| Crystal | Space group | Case | Theory | Remark | Result | experiment |
|---|---|---|---|---|---|---|
| RhCoLa₂Sr₂ | Amm2 | SL with (m, n) = (1, 1) | BEEF-vdW | - | mean density of states in a window of roughly ±0.4 eV centred on EF 1.072 states/eV per atom | - |
| MgCaSbI | - | two-dimensional structure, bilayer, 180° twist, I on top of I | HSE06+D3 | - | calculated band gap Eg 2.08 eV | - |
| ordered PbCdS₁.₅Se₀.₅ | R3m | - | optB88-vdW | doubtful: it includes the strain energy of another functional's geometry | formation energy per atom -0.72 eV per atom | - |
| CoNb₂ | I4/mcm | - | PBEsol+DMFT | - | largest persistent d-electron local moment in the paramagnet 0.086 μB; largest equal-time local magnetic moment of any d shell 1.746 μB; QP mass enhancement 1.167 | - |
| PbInLu₆C₂ | P4/mmm | SL with (m, n) = (1, 1) | MACE-MPA-0 (machine-learned potential) | - | volume 22.0 Å³ per atom | - |
| Nb5Cu | Cmmm | - | PET-MAD-S 1.6 (machine-learned potential) | - | G_VRH 40.34 GPa; Young's modulus E in the Hill approximation 110.6 GPa; νH 0.371; longitudinal wave speed cL in a polycrystal 4.793 km/s; polycrystalline transverse sound velocity 2.170 km/s; Debye temperature derived from elastic moduli 283.0 K | - |
| Ga₂Au₂Ba | P4/nmm | - | MACE-MPA-0 (machine-learned potential) | - | volume 23.7 Å³ per atom | - |
| Cs2Zn2AsP | P-6m2 | 1 + 1 superlattice | DFT (r2SCAN) | - | average electron effective mass 0.37 m_e | - |
| Ba2Mg4CoPt | C2/m | 2 + 2 superlattice | DFT (PBEsol) | - | magnetic moment per atom 0.04 μB per atom | - |
| ordered CuAl₀.₅Ga₀.₅O₂ | P-3m1 | SL with (m, n) = (1, 1) | hybrid DFT (HSE06) | - | calculated band gap Eg 2.87 eV | CuAl0.5Ga0.5O2 (alloy, R-3m): band gap 2.84 eV (optical absorption) |
| Mo₂MnMgO₈ | P-1 | SL with (m, n) = (2, 2) | r²SCAN0 | not the ground state | calculated band gap Eg 2.98 eV | - |
| CdHgSe2 | P-4m2 | 2 + 2 superlattice | SCAN | - | volume 28.9 Å³ per atom | - |
| Nb2V2PdIn | Cmmm | 1 + 1 superlattice | BEEF-vdW | - | mean density of states in a window of roughly ±0.4 eV centred on EF 0.902 states/eV per atom | - |
| ScRuGa | Imma | - | PBEsol+DMFT | - | largest persistent d-electron local moment in the paramagnet 0.151 μB; largest equal-time local magnetic moment of any d shell 1.491 μB; QP mass enhancement 1.141 | - |
| ordered Sr₂Ag₂As₀.₅P₀.₅Bi | P3m1 | SL with (m, n) = (1, 1) | DFT (PBEsol) | - | formation energy per atom -0.65 eV per atom | - |
| SnCdCuAgSe₂S₂ | P-4 | SL with (m, n) = (2, 2) | DFT (r2SCAN) | - | absorption edge at α = 10 μm⁻¹ 1.256 eV; optical reflectivity at a wavelength of 589 nm 21.06 %; RI at 589 nm 2.389; extinction coefficient at 589 nm 0.788; RI at 193 nm 2.119; extinction coefficient at 193 nm 1.730 | - |
| Cu2InAlS2TeSe | P1 | 3 + 3 superlattice | DFT (r2SCAN) | - | ρ_calc 4.960 g cm⁻³; average distance from each atom to its closest neighbor 2.367 angstrom; lattice parameter a 5.649 angstrom; b-axis lattice constant 5.669 angstrom; lattice parameter c 17.35 angstrom; average nearest-neighbor distance around Se (CN = 4) 2.493 angstrom | - |
| PtFeNb₂Ta₂ | Cmmm | SL with (m, n) = (2, 2) | DFT (r2SCAN) | - | average nearest-neighbor distance around Pt (CN = 10) 2.692 angstrom | - |
| ordered AlAs₀.₅P₀.₅ | P-6m2 | SL with (m, n) = (1, 1) | OFR2 | - | calculated band gap Eg 0.00 eV | - |
| tetragonal IrV | - | - | AM05 | doubtful: it includes the strain energy of another functional's geometry | formation energy per atom -0.48 eV per atom | - |
| Au₃Pd₃Mg₂ | P2₁/m | SL with (m, n) = (2, 2) | DFT (LDA) | - | mean density of states in a window of roughly ±0.4 eV centred on EF 0.372 states/eV per atom | - |
| AuCuNiSr | Pm | SL with (m, n) = (1, 1) | vdW-DF | doubtful: it includes the strain energy of another functional's geometry | formation energy per atom -0.24 eV per atom | - |
| FeVNb | P4/mmm | SL with (m, n) = (1, 1) | PBEsol+DMFT | - | largest persistent d-electron local moment in the paramagnet 0.625 μB; largest equal-time local magnetic moment of any d shell 1.892 μB; QP mass enhancement 1.692 | - |
| ordered ZnIn₀.₅Ga₀.₅PO | Pm | SL with (m, n) = (1, 1) | DFT (r2SCAN) | - | ρ_calc 5.079 g cm⁻³; average distance from each atom to its closest neighbor 2.139 angstrom; lattice parameter a 5.862 angstrom; b-axis lattice constant 3.762 angstrom; lattice parameter c 6.067 angstrom; conventional-cell β 90.79 degrees | - |
| SiGeO4 | P2221 | 2 + 2 superlattice | PET-MAD-S 1.6 (machine-learned potential) | - | volume 15.3 Å³ per atom | - |
| Fe3Ge | Fm-3m | - | PBEsol+DMFT | - | largest persistent d-electron local moment in the paramagnet 2.353 μB; largest equal-time local magnetic moment of any d shell 2.608 μB | - |
| NiTe | - | sheet | DFT (r2SCAN) | doubtful: it includes the strain energy of another functional's geometry | formation energy per atom -0.12 eV per atom | - |
| Ba3SrCa4Si4 | Pm | - | DFT (PBEsol) | - | volume 31.3 Å³ per atom | - |
| SnPbBi2O4Cl2 | Amm2 | - | DFT (PBEsol) | - | average electron effective mass 0.32 m_e | - |
| SnSr₂BaO | P4/mmm | - | DFT (LDA) | doubtful: it includes the strain energy of another functional's geometry | formation energy per atom -1.75 eV per atom | - |
| NiCo₂Ru₃ | P3m1 | - | DFT (LDA) | - | mean density of states in a window of roughly ±0.4 eV centred on EF 1.084 states/eV per atom; electron spin polarization in an energy window around EF -22.18 %; maximum site-projected spin moment 1.617 μB | - |
| VNbKCsN₄ | F-43m | SL with (m, n) = (1, 1) | DFT (PBEsol) | - | volume 19.4 Å³ per atom | - |